Zn4Si3GeO12 in R3 / MACE-MPA-0 (machine-learned potential) / Voigt–Reuss–Hill shear modulus: 115.7 GPa / isotropic Young's modulus in the Voigt–Reuss–Hill (VRH) scheme: 293.5 GPa / max. Γ phonon freq. (computed cell): 768.9 cm-1 / mixing energy relative to ZnGeO3 and ZnSiO3 in the R3c structure: 5.731 meV atom⁻¹ / VRH Poisson's ratio: 0.268 / polycrystalline longitudinal sound velocity: 8.068 km s⁻¹
MnSn4Te4Se in I4 / MACE-MPA-0 (machine-learned potential) / Voigt–Reuss–Hill shear modulus: 17.75 GPa / isotropic Young's modulus in the Voigt–Reuss–Hill (VRH) scheme: 46.05 GPa / c11: 87.94 GPa / c12: 25.96 GPa / c13: 13.13 GPa / c33: 66.35 GPa
Al8N4AsP3 in Cm / SevenNet-l3i5 (machine-learned potential) / Voigt–Reuss–Hill shear modulus: 40.55 GPa / isotropic Young's modulus in the Voigt–Reuss–Hill (VRH) scheme: 106.7 GPa / max. Γ phonon freq. (computed cell): 589.5 cm-1 / mixing energy relative to Al2NP and Al2NAs in the Pmn21 structure: -0.516 meV atom⁻¹ / VRH Poisson's ratio: 0.316 / empirical-model Hv: 6.124 GPa
Cs4Mg2SnSi in Amm2 / HSE06 hybrid DFT / Voigt–Reuss–Hill shear modulus: 5.02 GPa / isotropic Young's modulus in the Voigt–Reuss–Hill (VRH) scheme: 13.15 GPa / mixing energy relative to Cs2MgSi and Cs2MgSn in the Cmcm structure: 0.334 meV atom⁻¹ / VRH Poisson's ratio: 0.310 / polycrystalline longitudinal sound velocity: 2.343 km s⁻¹ / aggregate shear-wave velocity V_S: 1.230 km s⁻¹
InSbSnS in R3m / PET-MAD-S 1.6 (machine-learned potential) / Voigt–Reuss–Hill shear modulus: 11.45 GPa / isotropic Young's modulus in the Voigt–Reuss–Hill (VRH) scheme: 30.78 GPa / c11: 66.47 GPa / c12: 50.15 GPa / c13: 12.73 GPa / c33: 39.43 GPa
SnSi2Ge3 in C2/m / SevenNet-0 (machine-learned potential) / Voigt–Reuss–Hill shear modulus: 16.83 GPa / isotropic Young's modulus in the Voigt–Reuss–Hill (VRH) scheme: 45.61 GPa / VRH Poisson's ratio: 0.355 / empirical-model Hv: 2.542 GPa / polycrystalline longitudinal sound velocity: 4.082 km s⁻¹ / aggregate shear-wave velocity V_S: 1.937 km s⁻¹
Cs3BAs2 in C2/c / PET-OMat-S (machine-learned potential) / Voigt–Reuss–Hill shear modulus: 5.00 GPa / isotropic Young's modulus in the Voigt–Reuss–Hill (VRH) scheme: 13.12 GPa / VRH Poisson's ratio: 0.310 / polycrystalline longitudinal sound velocity: 2.200 km s⁻¹ / aggregate shear-wave velocity V_S: 1.153 km s⁻¹ / Debye temperature from elastic constants: 111.2 K
SrBiO3 in R3 / r2SCAN meta-GGA / Voigt–Reuss–Hill shear modulus: 36.76 GPa / isotropic Young's modulus in the Voigt–Reuss–Hill (VRH) scheme: 97.73 GPa / c11: 169.4 GPa / c12: 106.7 GPa / c13: 59.24 GPa / c33: 111.7 GPa
InGa4AlAs5N in P3 / PET-MAD-S 1.6 (machine-learned potential) / Voigt–Reuss–Hill shear modulus: 42.61 GPa / isotropic Young's modulus in the Voigt–Reuss–Hill (VRH) scheme: 107.2 GPa / c11: 132.4 GPa / c12: 48.65 GPa / c13: 34.27 GPa / c33: 165.9 GPa
Gd2S3-type Sc2O3 / GGA-PBEsol / Voigt–Reuss–Hill shear modulus: 81.26 GPa / isotropic Young's modulus in the Voigt–Reuss–Hill (VRH) scheme: 212.8 GPa / VRH Poisson's ratio: 0.309 / polycrystalline longitudinal sound velocity: 8.074 km s⁻¹ / aggregate shear-wave velocity V_S: 4.240 km s⁻¹ / Debye temperature from elastic constants: 652.4 K; vs experiment: Sc2O3 (Ia-3): shear modulus 90.5 GPa (on a polycrystal), Young's modulus 229 GPa (powder, sonic resonance), Poisson's ratio 0.288 (polycrystal, 99.8% dense, ultrasonic pulse-echo), longitudinal speed of sound 8.8 km/s (at room temperature, by ultrasonic pulse-echo, on a polycrystal), transverse speed of sound 4.8 km/s (at room temperature, by ultrasonic pulse-echo, on a polycrystal)
TiV5 in P2/m / PET-OMAD-S (machine-learned potential) / Voigt–Reuss–Hill shear modulus: 21.31 GPa / isotropic Young's modulus in the Voigt–Reuss–Hill (VRH) scheme: 61.04 GPa / VRH Poisson's ratio: 0.432 / polycrystalline longitudinal sound velocity: 5.354 km s⁻¹ / aggregate shear-wave velocity V_S: 1.852 km s⁻¹ / Debye temperature from elastic constants: 263.4 K
Mg8Hf3ZrPb4 in I4/mmm / PET-MAD-S 1.6 (machine-learned potential) / Voigt–Reuss–Hill shear modulus: 37.15 GPa / isotropic Young's modulus in the Voigt–Reuss–Hill (VRH) scheme: 92.33 GPa / max. Γ phonon freq. (computed cell): 284.1 cm-1 / mixing energy relative to Mg2HfPb and Mg2ZrPb in the P4/mmm structure: 0.183 meV atom⁻¹ / VRH Poisson's ratio: 0.243 / polycrystalline longitudinal sound velocity: 3.760 km s⁻¹
Hf5Nb3In4 in Cm / MACE-MPA-0 (machine-learned potential) (remark: doubtful: it relaxed to a cell whose proportions differ from the given one's by over 8%) / Voigt–Reuss–Hill shear modulus: 32.86 GPa / isotropic Young's modulus in the Voigt–Reuss–Hill (VRH) scheme: 90.18 GPa / max. Γ phonon freq. (computed cell): 164.7 cm-1 / mixing energy relative to Nb2In and Hf2In in the Cmcm structure: 0.868 meV atom⁻¹ / VRH Poisson's ratio: 0.372 / polycrystalline longitudinal sound velocity: 3.856 km s⁻¹
RbCdInI5Br in P1 / r2SCAN meta-GGA / Voigt–Reuss–Hill shear modulus: 4.61 GPa / isotropic Young's modulus in the Voigt–Reuss–Hill (VRH) scheme: 12.23 GPa / mixing energy relative to RbCdInBr6 and RbCdInI6 in the P312 structure: -0.914 meV atom⁻¹ / VRH Poisson's ratio: 0.325 / polycrystalline longitudinal sound velocity: 2.034 km s⁻¹ / aggregate shear-wave velocity V_S: 1.036 km s⁻¹
AuCu2NiSn2 in C2/m / SevenNet-l3i5 (machine-learned potential) / Voigt–Reuss–Hill shear modulus: 18.82 GPa / isotropic Young's modulus in the Voigt–Reuss–Hill (VRH) scheme: 53.28 GPa / VRH Poisson's ratio: 0.416 / polycrystalline longitudinal sound velocity: 3.566 km s⁻¹ / aggregate shear-wave velocity V_S: 1.355 km s⁻¹ / Debye temperature from elastic constants: 178.9 K
Ba4Se3Te in Pmmm / DFT-LDA / Voigt–Reuss–Hill shear modulus: 23.52 GPa / isotropic Young's modulus in the Voigt–Reuss–Hill (VRH) scheme: 59.68 GPa / VRH Poisson's ratio: 0.269 / polycrystalline longitudinal sound velocity: 3.753 km s⁻¹ / aggregate shear-wave velocity V_S: 2.111 km s⁻¹ / Debye temperature from elastic constants: 211.9 K
Zn3HgSe2Te2 in Amm2 / MACE-MPA-0 (machine-learned potential) / Voigt–Reuss–Hill shear modulus: 18.64 GPa / isotropic Young's modulus in the Voigt–Reuss–Hill (VRH) scheme: 49.18 GPa / VRH Poisson's ratio: 0.319 / polycrystalline longitudinal sound velocity: 3.448 km s⁻¹ / aggregate shear-wave velocity V_S: 1.776 km s⁻¹ / Debye temperature from elastic constants: 193.9 K
BaMn3As3 in P63/m / MACE-MPA-0 (machine-learned potential) / Voigt–Reuss–Hill shear modulus: 28.65 GPa / isotropic Young's modulus in the Voigt–Reuss–Hill (VRH) scheme: 72.97 GPa / c11: 79.42 GPa / c12: 39.79 GPa / c13: 29.50 GPa / c33: 133.5 GPa
Zn3Cd5S8 in Cm / Stillinger-Weber (force field) / Voigt–Reuss–Hill shear modulus: 34.91 GPa / isotropic Young's modulus in the Voigt–Reuss–Hill (VRH) scheme: 89.35 GPa / max. Γ phonon freq. (computed cell): 442.5 cm-1 / mixing energy relative to ZnS and CdS in the P63mc structure: 17.95 meV atom⁻¹ / VRH Poisson's ratio: 0.280 / polycrystalline longitudinal sound velocity: 4.973 km s⁻¹
Ti2WCo3Ge3 in Amm2 / PET-OMat-S (machine-learned potential) / Voigt–Reuss–Hill shear modulus: 82.20 GPa / isotropic Young's modulus in the Voigt–Reuss–Hill (VRH) scheme: 214.9 GPa / VRH Poisson's ratio: 0.307 / polycrystalline longitudinal sound velocity: 5.695 km s⁻¹ / aggregate shear-wave velocity V_S: 3.005 km s⁻¹ / Debye temperature from elastic constants: 418.4 K
CaCuBi in Pnma / r2SCAN meta-GGA (remark: doubtful: it relaxed to a cell whose proportions differ from the given one's by over 8%) / Voigt–Reuss–Hill shear modulus: 30.80 GPa / isotropic Young's modulus in the Voigt–Reuss–Hill (VRH) scheme: 76.72 GPa / VRH Poisson's ratio: 0.245 / polycrystalline longitudinal sound velocity: 3.619 km s⁻¹ / aggregate shear-wave velocity V_S: 2.102 km s⁻¹ / Debye temperature from elastic constants: 238.1 K
SrAg2Zn in R-3m / PET-OMat-S (machine-learned potential) / Voigt–Reuss–Hill shear modulus: 17.29 GPa / isotropic Young's modulus in the Voigt–Reuss–Hill (VRH) scheme: 45.41 GPa / c11: 83.42 GPa / c12: 40.32 GPa / c13: 19.45 GPa / c33: 54.74 GPa
CuGa4 in P3_121 / PET-OMat-S (machine-learned potential) / Voigt–Reuss–Hill shear modulus: 13.71 GPa / isotropic Young's modulus in the Voigt–Reuss–Hill (VRH) scheme: 38.07 GPa / c11: 73.56 GPa / c12: 44.14 GPa / c13: 49.56 GPa / c33: 83.20 GPa
PdSnS4 in P-1 / DFT-LDA / Voigt–Reuss–Hill shear modulus: 31.50 GPa / isotropic Young's modulus in the Voigt–Reuss–Hill (VRH) scheme: 81.07 GPa / VRH Poisson's ratio: 0.287
CaRh2Ge2 in P4/nmm / PET-OMat-S (machine-learned potential) / Voigt–Reuss–Hill shear modulus: 35.31 GPa / isotropic Young's modulus in the Voigt–Reuss–Hill (VRH) scheme: 95.97 GPa / c11: 155.3 GPa / c12: 78.67 GPa / c13: 98.88 GPa / c33: 160.2 GPa
MgHgZn2Se4 in Cm / SevenNet-l3i5 (machine-learned potential) / Voigt–Reuss–Hill shear modulus: 17.15 GPa / isotropic Young's modulus in the Voigt–Reuss–Hill (VRH) scheme: 45.99 GPa / VRH Poisson's ratio: 0.341 / polycrystalline longitudinal sound velocity: 3.659 km s⁻¹ / aggregate shear-wave velocity V_S: 1.797 km s⁻¹ / Debye temperature from elastic constants: 202.2 K
BaMnAl3 in Pm-3m / PET-OMat-S (machine-learned potential) / Voigt–Reuss–Hill shear modulus: 46.49 GPa / isotropic Young's modulus in the Voigt–Reuss–Hill (VRH) scheme: 112.4 GPa / c11: 171.8 GPa / c12: 10.66 GPa / c44: 31.62 GPa / VRH Poisson's ratio: 0.209
Cd3HgS2Se2 in R3m / PET-MAD-S 1.6+D3(BJ) (machine-learned potential) / Voigt–Reuss–Hill shear modulus: 13.17 GPa / isotropic Young's modulus in the Voigt–Reuss–Hill (VRH) scheme: 36.56 GPa / c11: 77.48 GPa / c12: 45.11 GPa / c13: 40.61 GPa / c33: 80.69 GPa
Co2Pt2Ni3 in R-3m / EAM (force field) / Voigt–Reuss–Hill shear modulus: 59.35 GPa / isotropic Young's modulus in the Voigt–Reuss–Hill (VRH) scheme: 160.7 GPa / c11: 281.6 GPa / c12: 147.8 GPa / c13: 125.1 GPa / c33: 286.6 GPa
Sr2Zr3O8 in C2/m / LC-ωPBE / Voigt–Reuss–Hill shear modulus: 51.71 GPa / isotropic Young's modulus in the Voigt–Reuss–Hill (VRH) scheme: 135.4 GPa / VRH Poisson's ratio: 0.309 / polycrystalline longitudinal sound velocity: 6.236 km s⁻¹ / aggregate shear-wave velocity V_S: 3.277 km s⁻¹ / Debye temperature from elastic constants: 439.5 K
SrFe2ZrO6 in Pmn2_1 / CHGNet 0.3.0 (machine-learned potential) (remark: not the ground state) / Voigt–Reuss–Hill shear modulus: 51.53 GPa / isotropic Young's modulus in the Voigt–Reuss–Hill (VRH) scheme: 136.6 GPa / VRH Poisson's ratio: 0.326 / polycrystalline longitudinal sound velocity: 6.082 km s⁻¹ / aggregate shear-wave velocity V_S: 3.093 km s⁻¹ / Debye temperature from elastic constants: 451.8 K
Ta2RuCoSi2 in R-3m / PET-OMat-S (machine-learned potential) / Voigt–Reuss–Hill shear modulus: 67.09 GPa / isotropic Young's modulus in the Voigt–Reuss–Hill (VRH) scheme: 179.3 GPa / c11: 247.7 GPa / c12: 160.8 GPa / c13: 133.8 GPa / c33: 295.7 GPa